Computed values

YAg2Ga2 (space group I4/mmm); mBEEF; near-Fermi-level density of states (DOS, window half-width ≈ 0.2 eV) 0.447 states/eV per atom
B2 TiRu; OFR2; near-Fermi-level density of states (DOS, window half-width ≈ 0.2 eV) 0.233 states/eV per atom; mean magnitude of the group velocity on the Fermi surface 7.243 10⁵ m/s
hexagonal SrZrSe₂ (space group P6₃/mmc, no. 194); GGA-PBEsol; near-Fermi-level density of states (DOS, window half-width ≈ 0.2 eV) 0.386 states/eV per atom
orthorhombic TiZnSi (space group Cmcm, no. 63); HSE06 hybrid DFT; near-Fermi-level density of states (DOS, window half-width ≈ 0.2 eV) 0.450 states/eV per atom
rhombohedral AgGaSSe (space group R3m, no. 160); r2SCAN+D3(BJ); near-Fermi-level density of states (DOS, window half-width ≈ 0.2 eV) 0.467 states/eV per atom
Nb2GeC MAX phase (space group P63/mmc); r2SCAN meta-GGA; near-Fermi-level density of states (DOS, window half-width ≈ 0.2 eV) 0.336 states/eV per atom
trigonal Ti₂TaRe₃ (space group P3m1, no. 156); GGA-PBEsol; near-Fermi-level density of states (DOS, window half-width ≈ 0.2 eV) 0.638 states/eV per atom; GH 111.1 GPa; VRH-averaged elastic modulus E 292.1 GPa; single-crystal elastic constant C11 417.9 GPa; single-crystal elastic constant C12 178.2 GPa; single-crystal elastic constant C13 198.1 GPa
CaRuNiSi2 (space group I-4m2); DFT-LDA; near-Fermi-level density of states (DOS, window half-width ≈ 0.2 eV) 0.370 states/eV per atom
MoPt2-type VPt₂ (space group Immm, no. 71), under biaxial strain of +2% in the (001) plane, other dimensions fixed; LAK; near-Fermi-level density of states (DOS, window half-width ≈ 0.2 eV) 0.690 states/eV per atom; mean magnitude of the group velocity on the Fermi surface 4.675 10⁵ m/s
rhombohedral Ni₃Ag₃O₄ (space group R-3m, no. 166); DFT-LDA; near-Fermi-level density of states (DOS, window half-width ≈ 0.2 eV) 0.757 states/eV per atom; spin polarisation near the Fermi level 13.01 %; largest local spin magnetic moment μ_spin 0.276 μB
tetragonal TaTiRu₃Co₃ (space group P4mm, no. 99); GGA-PBEsol (remark: doubtful: the average over energy may be far from the value at the Fermi level itself, and can even change the other way); near-Fermi-level density of states (DOS, window half-width ≈ 0.2 eV) 1.171 states/eV per atom
Ru3Pt2Ni (space group P4/mmm), -0.75% biaxial strain in the (100) plane; mBEEF; near-Fermi-level density of states (DOS, window half-width ≈ 0.2 eV) 1.083 states/eV per atom; strain energy per atom 3.014 meV per atom; average in-plane stress (tensile positive) -4.116 GPa
tetragonal In₂CuO₄ (space group I4/mmm, no. 139); HSE06 hybrid DFT; near-Fermi-level density of states (DOS, window half-width ≈ 0.2 eV) 0.152 states/eV per atom
VW7 (space group P4/mmm); MS2; near-Fermi-level density of states (DOS, window half-width ≈ 0.2 eV) 0.383 states/eV per atom
monoclinic Ga₃AlN₃Sb (space group Cm, no. 8), -1.2% biaxial strain parallel to (001); BEEF-vdW; near-Fermi-level density of states (DOS, window half-width ≈ 0.2 eV) 0.060 states/eV per atom; strain energy per atom 2.186 meV per atom; average in-plane stress (tensile positive) -1.902 GPa
tetragonal C₃Si₂ (space group I4₁/amd, no. 141); GGA-PBEsol; near-Fermi-level density of states (DOS, window half-width ≈ 0.2 eV) 0.130 states/eV per atom
L10 VIr (space group P4/mmm, no. 123), shear strain of +5.4% between the [110] and [001] directions; PBEsol+D3(BJ)-ATM; near-Fermi-level density of states (DOS, window half-width ≈ 0.2 eV) 1.055 states/eV per atom; mean magnitude of the group velocity on the Fermi surface 4.565 10⁵ m/s; strain energy per atom 21.50 meV per atom; shear stress 9.631 GPa
trigonal Ta₂WMoN₄ (space group P3m1, no. 156); r2SCAN meta-GGA; near-Fermi-level density of states (DOS, window half-width ≈ 0.2 eV) 0.306 states/eV per atom
fct FePt, pressure: 6 GPa; SCAN; near-Fermi-level density of states (DOS, window half-width ≈ 0.2 eV) 0.564 states/eV per atom; mean magnitude of the group velocity on the Fermi surface 5.825 10⁵ m/s; spin polarisation near the Fermi level -50.57 %; largest local spin magnetic moment μ_spin 3.206 μB [measured: FePt (P4/mmm): ordered moment = 2.8 μB (for Fe, by neutron diffraction, on a bulk sample)]
tetragonal HfRhAu₂ (space group P4/mmm, no. 123); r2SCAN meta-GGA; near-Fermi-level density of states (DOS, window half-width ≈ 0.2 eV) 0.793 states/eV per atom; mean magnitude of the group velocity on the Fermi surface 2.863 10⁵ m/s
trigonal Be₃SnS₂Te₂ (space group P3m1, no. 156), pressure: 6 GPa; r2SCAN+SOC; near-Fermi-level density of states (DOS, window half-width ≈ 0.2 eV) 0.197 states/eV per atom
tetragonal CaPtN (space group P4₂/mmc, no. 131), +1.5% biaxial strain parallel to (110); GGA-PBEsol; near-Fermi-level density of states (DOS, window half-width ≈ 0.2 eV) 0.287 states/eV per atom; strain energy per atom 2.626 meV per atom; average in-plane stress (tensile positive) 1.681 GPa
NbTa4Mo (space group P3m1); r2SCAN+rVV10; near-Fermi-level density of states (DOS, window half-width ≈ 0.2 eV) 1.073 states/eV per atom
hexagonal TiN (space group P-6m2, no. 187); HISS; near-Fermi-level density of states (DOS, window half-width ≈ 0.2 eV) 0.068 states/eV per atom; spin polarisation near the Fermi level -26.36 %; largest local spin magnetic moment μ_spin 0.688 μB